First-principles data

- Sr3ZnO4 (Pm-3m): MACE-MPA-0 (machine-learned potential) ΔH_f -2.36 eV/atom
- In3GaAs4 (I4/mmm), external pressure of 1.5 GPa: MN15-L computed band-gap energy 0.00 eV [experimental value: In3GaAs4 (alloy, F-43m) at ambient pressure: band gap 0.57 eV (13 K, photoluminescence)]
- Cu2FeAlO4 (P312): GAM (remark: doubtful: it includes the strain energy of another functional's geometry) ΔE relative to the P-3m1 configuration -88.92 meV/atom
- ZrGa2-type TiAl2, external pressure of 1.5 GPa: CHGNet 0.3.0 (machine-learned potential) volume per atom 15.7 Å3/atom [experimental value: TiAl2 (Cmmm) at ambient pressure: volume 16.09 Å³/atom (diffraction)]